Simulation summary

| Formula | Symmetry | Case | observed | Functional | Remark | Result |
|---|---|---|---|---|---|---|
| Na₂LaSbTe₄ | #10 | - | - | r2SCAN | - | directional harmonic mean hole mass ⟨1/mh*⟩⁻¹ 0.352 mₑ |
| IrNiCuAl3 | P4mm | - | - | LDA | - | DOS within ~0.2 eV of EF 0.217 states/eV per atom |
| W₈Al₃C | #89 | - | - | MS2 | doubtful: it includes the strain energy of another functional's geometry | formation energy per atom 0.3 eV per atom |
| Rb₂BaPtO₄ | #119 | - | - | PBEsol | - | incompressibility 58 GPa |
| cassiterite (tin(IV) oxide) | - | - | volume = 11.91 Å³/atom (diffraction) | r2SCAN+D3(BJ) | - | average volume per atom 12 Å^3/atom |
| Al₃As₂Sb | #156 | - | - | MS2 | - | average electron effective mass 0.34 mₑ |
| B2 RuAl | Pm-3m | -4.5% uniaxial strain along [111] | - | CHGNet 0.3.0 (machine-learned potential) | without LO-TO splitting | maximum zone-center phonon frequency (no LO-TO splitting) 240 1/cm |
| Li₂ZnAsS₄ | #121 | - | - | HSE06 | - | DOS within ~0.2 eV of EF 0.346 states/eV per atom |
| Nb₂Mo₃ | #166 | - | - | HSE06 | - | lowest optical phonon frequency at Γ (imaginary shown as negative) 203.7 1/cm |
| HfCr₂SiC₄ | #156 | - | - | r2SCAN | - | formation energy per atom 0.2 eV per atom |
| NaBiHf₂O₆ | #44 | [001] axis strained uniaxially by +1% | - | HSE06 | - | a 5.749 Å; lattice parameter b 7.942 Å; lattice parameter c 5.819 Å; theoretical density 8.562 g cm⁻³; ⟨dNN⟩ 2.115 Å; distance from bismuth to the closest atom in its first coordination shell 2.286 Å |
| Mo₃W₅ | #119 | - | - | PBEsol | - | DOS within ~0.2 eV of EF 0.524 states/eV per atom; G_VRH 147.6 GPa; isotropic Young's modulus in the Voigt–Reuss–Hill (VRH) scheme 381.8 GPa; elastic stiffness c11 498.9 GPa; elastic stiffness c12 227.2 GPa; elastic stiffness c13 195.8 GPa |
| CaMgBiCl | #166 | - | - | HSE06+D3 | - | calculated lowest direct bandgap 2.045 eV |
| GaAl₂P₃ | #119 | [001] axis strained uniaxially by +1.2% | - | PBEsol+SOC | - | calculated band gap 1.4 eV |
| MgZn₇SSe₇ | #156 | - | - | PBEsol+U | - | directional harmonic mean hole mass ⟨1/mh*⟩⁻¹ 0.372 mₑ |
| In₂Ga₂S₅Se | #5 | - | - | SCAN0 | - | calculated lowest direct bandgap 1.965 eV |
| TaMo₅ | #123 | - | - | PBEsol | - | DOS within ~0.2 eV of EF 0.538 states/eV per atom; ħω_p (directional average) 7.488 eV; Drude ħω_p (ab-plane component) 7.601 eV; c-axis unscreened plasma energy 7.257 eV; orientationally averaged ρλ figure of merit 7.531 10⁻¹⁶ Ω m²; ab-plane ρ × λ 7.481 10⁻¹⁶ Ω m² |
| Mg₂Zn₄S₅Se | #156 | - | - | r2SCAN | - | directional harmonic mean hole mass ⟨1/mh*⟩⁻¹ 0.478 mₑ |
| BaPdSiGe₂ | #107 | biaxially strained by +2% in the (100) plane | - | HSE06 | - | calculated band gap 0.0 eV |
| TiNb5 | Cmmm | at 7.5 GPa | - | SevenNet-l3i5 (machine-learned potential) | without LO-TO splitting | maximum zone-center phonon frequency (no LO-TO splitting) 211 1/cm |
| AgIrZn₂ | #119 | - | - | r2SCAN+SOC | - | DOS within ~0.2 eV of EF 0.439 states/eV per atom; average Fermi velocity 5.596 10⁵ m/s |
| Ba3Lu2Se6 | I4/mmm | - | - | HSE06 | - | calculated lowest direct bandgap 1.996 eV; directional harmonic mean hole mass ⟨1/mh*⟩⁻¹ 0.518 mₑ |
| AlInSbBi | #25 | biaxially strained by -0.8% in the (010) plane | - | PET-OMAD-S+D3(BJ) (machine-learned potential) | without LO-TO splitting | maximum zone-center phonon frequency (no LO-TO splitting) 307 1/cm |
| Nb2VMo | Fm-3m | - | - | PBEsol | - | lowest optical phonon frequency at Γ (imaginary shown as negative) 209.2 1/cm; λep 0.666; mean free path le of conduction electrons at 300 K 4.745 nm |
| WMoSe₄ | #8 | pressurized to 2 GPa | Mo0.5W0.5Se2 (monolayer, P63/mmc): optical gap = 1.57 eV (monolayer, 300 K, photoluminescence) | GFN1-xTB (tight binding) | doubtful: it relaxed to a cell whose proportions differ from the given one's by over 8% | calculated band gap 1.0 eV |
| YSeI | #59 | biaxially strained by -1% in the (001) plane | - | LDA (VWN) | - | calculated lowest direct bandgap 2.046 eV |
| V₆AlZn | #38 | - | - | r2SCAN | - | intrinsic resistivity at 300 K 101 μΩ·cm |
| CsRbSr₂P₂ | #99 | - | - | LAK | - | average volume per atom 38 Å^3/atom |
| Cd₂Hg₅Te₇ | #160 | - | - | PET-OMat-S (machine-learned potential) | without LO-TO splitting | maximum zone-center phonon frequency (no LO-TO splitting) 139 1/cm |
| epsilon-titanium(II) oxide | - | biaxially strained by +4.5% in the (0001) plane | unstrained TiO (Fm-3m): volume = 9.89 Å³/atom (diffraction) | PET-OMat-S (machine-learned potential) | - | average volume per atom 11 Å^3/atom |
| AlBiCl₆ | #149 | - | - | vdW-DF | - | lowest optical phonon frequency at Γ (imaginary shown as negative) 28.57 1/cm |
| TaNb2C3 | P-6m2 | on the lattice of TaMo2C3 | - | PBEsol | - | intrinsic resistivity at 300 K 41 μΩ·cm |